| Formula | Space group | Case | Functional | Result | experiment |
|---|---|---|---|---|---|
| matlockite (PbFCl) | - | -1% biaxial strain in the (100) plane | DFT (LDA) | mean atomic volume 19 Å^3/atom | unstrained PbFCl (P4/nmm): volume = 20.40 Å³/atom (diffraction) |
| CoBC | P-6m2, #187 | - | PET-OMat-S (machine-learned potential) | mean atomic volume 8 Å^3/atom | - |
| NbSn2 | Fddd | +1.2% uniaxial strain along [001] | DFT-PBEsol | calculated bandgap energy 0.0 eV | unstrained NbSn2 (Fddd): band gap = 0 eV (a metal, no gap) |
| AgCuKI3 | Pmm2, #25 | - | PET-MAD-S 1.6 (machine-learned potential) | Hill shear modulus 7.30 GPa; aggregate Young's modulus Y (VRH) 19.90 GPa | - |
| HfGeSi2O8 | Pmmm, #47 | - | DFT-r2SCAN | mean atomic volume 9 Å^3/atom | - |
| W8Ni3Co | Pm-3m, #221 | - | DFT-PBEsol | density 15.15 g/cm³; average nearest-neighbor distance ⟨d_NN⟩ 2.469 Å; a-axis lattice constant 5.717 Å; avg. NN distance at the W site (4 neighbors) 2.476 Å | - |
| GeO2 | Pccn | +3% biaxial strain in the (001) plane | DFT-r2SCAN | E_strain 11.56 meV/atom; average in-plane stress (tensile positive) 4.340 GPa | - |
| cadmium gallate spinel | - | -1% biaxial strain in the (001) plane | HSE06@PBE | calculated bandgap energy 3.3 eV | unstrained CdGa2O4 (Fd-3m): band gap = 3.5 eV (powder, diffuse reflectance) |